compound & symmetry & system & method & result & experiment \\
\hline
cesium hexachlorotitanate & Fm-3m & biaxially strained by +1.6% in the (001) plane & DFT-r2SCAN & average volume per atom 31.0 Å3/atom & unstrained Cs2TiCl6 (Fm-3m): volume 29.64 Å³/atom (diffraction) \\
indium phosphide & - & - & MACE-MPA-0+D3(BJ) (machine-learned potential) & average volume per atom 26.0 Å3/atom & volume 25.03 Å³/atom (diffraction) \\
Sc2PC2 & I4/mmm & - & DFT-PBEsol & elastic modulus C33 439.9 GPa; elastic modulus C44 103.9 GPa; isotropically averaged Drude plasma energy 4.580 eV; ħω_p,ab 4.045 eV; Drude plasma frequency for light polarized along c 5.497 eV; bulk resistivity × MFP, directional mean 15.04 10⁻¹⁶ Ω m² & - \\
Ti3CdC & Pm-3m & - & DFT-PBE & formation energy -0.48 eV/atom & - \\